DFT results

GeGa4STe6 (P-3m1, no. 164)
functional: HSE
theoretical bandgap energy: 0.00 eV

Mg2Zn4S3Se3 (P2/m, no. 10), with the lattice vectors of Mg2Cd4S3Se3
functional: r²SCAN
theoretical bandgap energy: 0.58 eV

stannic oxide (Fddd, no. 70)
functional: HSE
theoretical bandgap energy: 3.35 eV
expt.: SnO2 (phase not stated): band gap 3.5 eV (approximate value, undoped n-type)

BeZnTeS (Cm, no. 8)
functional: GGA-PBEsol
theoretical bandgap energy: 1.61 eV

ScAgGa intermetallic (P-6m2, no. 187), uniaxially strained by -0.75% along [1-100]
functional: r²SCAN
theoretical bandgap energy: 0.00 eV

Sn4STe3 (R-3m, no. 166), uniaxially strained by +1% along [11-20]
functional: HSE
theoretical bandgap energy: 0.00 eV

KAu2PSe4 (I222, no. 23), at 3 GPa
functional: HSE
theoretical bandgap energy: 1.20 eV

CsGeSbI6 (P312, no. 149), at 2 GPa
functional: PBE0
theoretical bandgap energy: 3.49 eV

niobium arsenide (I4_1md, no. 109), +2.4% (100) biaxial strain
functional: HSE
theoretical bandgap energy: 0.00 eV
expt.: unstrained NbAs (I41md): band gap 0 eV (metallic, no gap)

B2AsP (Cm, no. 8)
functional: DD-RSH-CAM
theoretical bandgap energy: 1.78 eV

GeSi5C2 (R3m)
functional: HSE12s
theoretical bandgap energy: 0.00 eV

NaIn3P2Te2 (P-4m2), -2% biaxial strain in the (001) plane
functional: HISS
theoretical bandgap energy: 1.47 eV